Calculated properties

Q: What does mBJ give for a neutral Cu vacancy in Na2CuAs (Cmcm) (32-atom cell) (remark: doubtful)?
A: The theoretical widest gap near the Fermi level is 1.067 eV.

Q: What does HSE06 give for GaB2NAs2 (P3m1)?
A: The theoretical widest gap near the Fermi level is 0.864 eV and the theoretical gap between filled and empty levels is 0.864 eV.

Task: estimate the LDA result for substitutional Cd on the In site (Cd$_{\mathrm{In}}$) (site 3 of 3) in orthorhombic GaIn$_6$P$_7$ (#44) (substituted fraction x = 1/12).
Answer: theoretical widest gap near the Fermi level 0.469 eV and theoretical gap between filled and empty levels 0.000 eV

Task: estimate the HSE06 result for Hf substituting for Y in YWN3 (P21/m) (1 in 8) (remark: doubtful: the k-mesh, or the interpolation on it, may be too coarse).
Answer: theoretical widest gap near the Fermi level 2.156 eV

Q: What does HSE06 give for monoclinic ordered Rb1.5K0.5ZnSn (Pm)?
A: The theoretical widest gap near the Fermi level is 0.767 eV and the theoretical gap between filled and empty levels is 0.767 eV.

Q: What does HSE06 give for the neutral H interstitial (H$_{\mathrm{i}}$) in orthorhombic In$_3$N$_7$Sc$_4$ (#44) (cell size N$_{atoms}$ = 28)?
A: The theoretical widest gap near the Fermi level is 2.018 eV and the theoretical gap between filled and empty levels is 0.000 eV.

Task: estimate the HSE06 result for anticotunnite Li$_2$O.
Answer: theoretical widest gap near the Fermi level 7.546 eV and theoretical gap between filled and empty levels 7.546 eV
When Li2O (Fm-3m) is measured, the band gap is 8.0 eV.

Task: estimate the HSE06 result for gallium substituting for zinc in tetragonal CsZn4P2As (P4/mmm) (1 in 16).
Answer: theoretical widest gap near the Fermi level 0.284 eV and theoretical gap between filled and empty levels 0.000 eV

Q: What does HSE06 give for a neutral B vacancy (V$_{\mathrm{B}}$) in tetragonal AgBGeO$_4$ (#82) (cell size N$_{atoms}$ = 28)?
A: The theoretical widest gap near the Fermi level is 1.167 eV, the theoretical gap between filled and empty levels is 0.795 eV, the net spin moment of the cell is 3 μB and the largest spin moment on one atom is 0.375 μB.

Task: estimate the HSE06 result for stephanite (Ag$_5$S$_4$Sb).
Answer: theoretical widest gap near the Fermi level 1.558 eV and theoretical gap between filled and empty levels 1.558 eV
Experiment gives Ag5S4Sb (Cmc21) a band gap of 1.62 eV (stephanite, powder, diffuse reflectance spectroscopy).

Q: What does r2SCAN give for substitutional Fe on the Ca site (Fe$_{\mathrm{Ca}}$) in orthorhombic CaO$_5$V$_2$ (#59) (substituted fraction x = 1/4) (remark: not the ground state)?
A: The theoretical widest gap near the Fermi level is 0.567 eV and the theoretical gap between filled and empty levels is 0.567 eV.

Task: estimate the HSE06 result for a neutral Te vacancy (V$_{\mathrm{Te}}$) in rhombohedral KScSeTe (#160) (cell size N$_{atoms}$ = 28) (remark: doubtful: the moment doesn't fit the electron count, so bands are partly filled on this k-mesh).
Answer: theoretical widest gap near the Fermi level 1.381 eV, theoretical gap between filled and empty levels 0.000 eV, net spin moment of the cell 0.750 μB and largest spin moment on one atom 0.094 μB